In the lab, MgZnO2 (alloy, P63mc) shows a band gap of 4.5 eV (film). Calculations on MgZnO2 (magnesium zinc oxide) in #115 with r²SCANh yield a theoretical band-gap energy of 3.39 eV. Calculations on ScLaSi2 (scandium lanthanum silicide) in #38 with HSE yield a theoretical band-gap energy of 0.00 eV. With rSCAN, we obtain for W2IrRu in Cmmm a theoretical band-gap energy of 0.00 eV. With AM05, we obtain for TaTiMo2P4 (tantalum titanium molybdenum phosphide) in #38 a theoretical band-gap energy of 0.00 eV.